Simulation summary

Compound & Space group & Case & Method & Computed band-gap energy [eV] & experimental value \\
\hline
CaHPO₄ (DCPA) & Cc & - & DFT (r2SCAN) & 6.34 & - \\
cubic barium zirconium oxide & Pm-3m & - & hybrid DFT (HSE06) & 4.71 & band gap 5.3 eV (cubic perovskite) \\
Sr₂Sb₂O₇ (strontium pyroantimonate) & Imma & - & DD-r2SCANH with spin-orbit coupling & 4.67 & band gap 3.86 eV (powder, UV-vis diffuse reflectance) \\
gamma-molybdenum monocarbide & P-6m2 & - & DFT (r2SCAN) & 0.00 & MoC (NaCl type, Fm-3m): band gap 0 eV (a metal, no gap) \\
X2-scandium monosilicate & - & - & DFT (r2SCAN) & 5.08 & - \\
La2MoO6 & I-42m & - & hybrid DFT (HSE06) & 5.01 & band gap 3.65 eV (powder, absorption edge from reflection spectrum) \\
LiPbI₃ (lithium lead triiodide) & P3m1 & - & r2SCAN+rVV10 & 2.34 & - \\
Cs4CdZnO4 & P21212 & - & hybrid DFT (HSE06) & 3.21 & - \\
VRbB₂O₆ & Pmn2₁ & - & DFT (r2SCAN) & 2.67 & - \\
Pb₅Sr₂O₁₂ & C2/m & - & hybrid DFT (HSE06) & 2.40 & - \\
NiZnF₆ & P4₂nm & - & hybrid DFT (HSE06) & 3.60 & - \\
AlGe₁₄VO₃₂ & Cmmm & - & hybrid DFT (HSE06) & 2.48 & - \\
CuOCl & Pmmn & - & HSE06+D3 & 1.56 & - \\
AlGaSe₂ & P-3m1 & - & HSE06+D3 & 1.60 & - \\
Zn₂Cu₃S₄ & Pm & - & DFT-PBEsol & 0.00 & - \\
ZrIn3 & I4/mmm & - & DFT (r2SCAN) & 0.00 & - \\
MoCrO₆ & C2 & - & r2SCAN+rVV10 & 2.28 & - \\
ReNaN₂ & P6₃/mmc & - & hybrid DFT (HSE06) & 0.89 & - \\
AlScSr₂O₅ & Ima2 & - & r2SCAN+rVV10 & 3.79 & - \\
SrPbTeO6 & P312 & - & r2SCAN+rVV10 & 2.34 & - \\
AlGaPSe & R3m & - & hybrid DFT (HSE06) & 1.88 & - \\
LiBaF₃ (barium lithium fluoride) & Pm-3m & - & hybrid DFT (HSE06) & 8.78 & optical gap 10.08 eV (single crystal, VUV absorption edge) \\
RuBa₂ & Fm-3m & non-spin-polarized & r2SCAN+rVV10 & 0.00 & - \\
Rb2PdS2 & Immm & - & r2SCAN+rVV10 & 1.32 & - \\
InBa₃N & Pm-3m & - & r2SCAN+rVV10 & 0.00 & - \\
ZnMgO₂ & I4₁/amd & - & hybrid DFT (HSE06) & 3.76 & Mg0.5Zn0.5O (alloy): band gap 4.5 eV (film, metastable solid solution) \\
Mn2NiGe2 & P-6m2 & - & DFT (r2SCAN) & 0.00 & - \\
δ-Ni₃Nb & - & - & DFT-PBE & 0.00 & - \\
Li2PbZn3Cl12 & P-31m & - & hybrid DFT (HSE06) & 2.75 & - \\
ThZr3Te & I4/mmm & - & r2SCAN+rVV10 & 0.00 & - \\
BaAlSiH & P3m1 & - & DFT (r2SCAN) & 0.97 & - \\
HgCl₂ (corrosive sublimate) & Pnma & - & hybrid DFT (HSE06) & 4.13 & band gap 4.4 eV \\